Computed values

crystal & space group & functional & r²SCAN bandgap including SOC [eV] & experimental value \\
\hline
CsKMgF$_{4}$ & I4mm & r²SCAN + SOC & 6.73 & - \\
CaAg2MgCl6 & R3 & r²SCAN + SOC & 3.41 & - \\
Tl$_{3}$Mg$_{2}$PaSe$_{6}$ & C2/m & r²SCAN + SOC & 1.18 & - \\
K$_{4}$TlCl$_{5}$ & Immm & r²SCAN + SOC & 3.86 & - \\
IrTe$_{6}$I$_{3}$ & R$\bar{3}$c & r²SCAN + SOC & 0.87 & - \\
Ba$_{3}$ScP$_{3}$ & P2$_{1}$/c & r²SCAN + SOC & 1.56 & - \\
AgBiS$_{2}$ (silver bismuth sulfide) & R$\bar{3}$m & r²SCAN + SOC & 0.97 & AgBiS2 (alloy, Fm-3m): band gap = 0.98 eV (295 K, UV-Vis-NIR absorption) \\
Rb$_{2}$K$_{2}$OCl$_{2}$ & I4/mmm & r²SCAN + SOC & 1.28 & - \\
C$_{4}$H$_{6}$ClN$_{3}$O$_{5}$ & Pca2$_{1}$ & r²SCAN + SOC & 3.88 & - \\
K$_{3}$GaSe$_{3}$ & C2/m & r²SCAN + SOC & 2.68 & - \\
Bi2MoO6 & P42/mnm & r²SCAN + SOC & 0.90 & Bi2MoO6 (Pca21): optical gap = 2.66 eV (powder, microspheres, Tauc plot) \\
KAcZnS$_{3}$ & P2$_{1}$/m & r²SCAN + SOC & 3.00 & - \\